First-principles data

1. CoSnF6 (R-3): r2SCAN (remark: without LO-TO splitting) highest Γ-point phonon frequency 600 cm⁻¹
2. Sr6Ca2N4Se (R3m), under biaxial strain of +1.6% in the (0001) plane: LDA calculated electronic band gap 0.3 eV
3. Sc2SbAs (P4/mmm): PET-OMAD-S (machine-learned potential) atomic volume 22 Å^3/atom
4. GdTaO4 (P2/c), under biaxial strain of -1% in the (001) plane: r2SCAN atomic volume 12 Å^3/atom [lab value: unstrained GdTaO4 (P2/c): volume = 12.61 Å³/atom (diffraction)]